DFT-PBEsol gives a (101) slab of tetragonal RuCuAl4 (P4/mmm, No. 123) (6.7 Å slab) (remark: doubtful) a N(E) within ~0.2 eV of EF of 0.540 states/eV per atom.
DFT-PBEsol predicts that a (110) slab of L10 NiPt (P4/mmm, No. 123) (9.5 Å slab) has a N(E) within ~0.2 eV of EF of 1.547 states/eV per atom, a spin polarization near the Fermi level of -55.49 % and a maximum spin magnetic moment on a single atom of 0.849 Bohr magnetons.
optB88-vdW gives NaOH (Pbcm) a theoretical maximum bandgap in the neighbourhood of the Fermi energy of 3.545 eV and a theoretical ε(lowest unoccupied) − ε(highest occupied) of 3.545 eV.
DFT-r2SCAN gives a neutral tellurium vacancy defect (site 4 of 4) in monoclinic ordered Sn0.2Ge0.8Se0.2Te0.8 (Cm, No. 8) (simulation box of 30 atoms) a total spin moment per cell of 0.000 Bohr magnetons and a maximum spin magnetic moment on a single atom of 0.000 Bohr magnetons.
DFT-PBEsol gives the (100) surface of Mg4ZnO5 (C2/m) (12.9 Å film) a theoretical electronic band gap of 0.19 eV.
DFT (LDA) gives a (100) slab of tetragonal Ga3P2As (I-4m2, No. 119) (5.8 Å slab) (remark: doubtful: it includes the strain energy of another functional's geometry) a surface energy σ of 0.97 J/m².
DFT-PBE predicts that tetragonal NaAlGe (P4/nmm, No. 129) has a length of lattice vector a of 4.192 Å, a lattice constant c of 7.444 Å, a calculated density of 3.112 g/cm3, an average nearest-neighbour interatomic distance of 2.812 Å and a minimum interatomic distance of 2.640 Å. Measurements on it find a = 4.164, c = 7.427 Å (diffraction).
HSE06@PBE gives Cd substituting for Sr in calcite-type SrCO3 (R-3c) (1 in 8) a theoretical maximum bandgap in the neighbourhood of the Fermi energy of 5.982 eV and a theoretical ε(lowest unoccupied) − ε(highest occupied) of 5.982 eV.